Simulation summary

WC predicts that Hf2N2Se [No. 71] (remark: doubtful) has a mean electron mass of 0.41 electron masses.
GGA-PBEsol predicts that Zn5S3SeTe [No. 160] has an energy of formation of -0.7 eV per atom.
rVV10 gives As2Se3 [No. 12] (-3% uniaxial deformation along [100]) a lowest optical phonon at the zone centre (negative if imaginary) of 45.38 cm⁻¹.
r²SCAN predicts that PbSn4SeTe4 [No. 139] (remark: without LO-TO splitting) has a top optical phonon of 120 cm⁻¹.
LDA predicts that RuCoNiAl3 [No. 99] (-1% isotropic strain within the (001) plane) has a volume of 12 Å³ per atom.
GGA-PBEsol predicts that KNaBa2Br6 [No. 146] (+0.75% isotropic strain within the (0001) plane) has a static permittivity of 6.
PET-MAD-S 1.6 (machine-learned potential) gives LiBaBi [No. 187] a shear modulus (Hill average) of 19.42 GPa, a Young's modulus (Hill average) of 46.06 GPa, an elastic constant C11 of 55.47 GPa, an elastic constant C12 of 11.68 GPa, an elastic constant C13 of 8.65 GPa and an elastic constant C33 of 51.44 GPa.
Experimentally, unstrained PdCoO2 (R-3m) has a plasma energy of 4.13 eV (in the basal plane, Drude-Lorentz fit to infrared conductivity) and a plasma energy of 4.09 eV (single crystal, in the basal plane, Drude fit to the optical conductivity). r²SCAN gives delafossite PdCoO2 (+1.5% uniaxial deformation along [0001]) a density of states within about 0.2 eV of the Fermi level of 0.131 states/eV per atom, a Drude plasma energy (mean over directions) of 3.662 eV, a Drude plasma energy (in the basal plane) of 4.480 eV, a resistivity times mean free path, ρλ (mean over directions) of 23.35 10⁻¹⁶ Ω m², a resistivity times mean free path, ρλ (in the basal plane) of 15.59 10⁻¹⁶ Ω m² and an energy relative to the unstrained cell of 3.580 meV/atom.
LAK gives Ag2MgGeS2Te2 [No. 42] a calculated band gap of 0.4 eV.
r²SCAN predicts that Ti2Cu3Ga [No. 166] (using the Sc2Cu3Ga cell parameters) has a density of states within about 0.2 eV of the Fermi level of 0.542 states/eV per atom and a spin polarisation near the Fermi level of -7.84 %.
GGA-PBEsol predicts that ScTiRh4Ge4 [No. 65] has a volume of 16 Å³ per atom.
vdW-DF3-opt2 predicts that BaCaW2O8 [No. 82] has a volume of 15 Å³ per atom.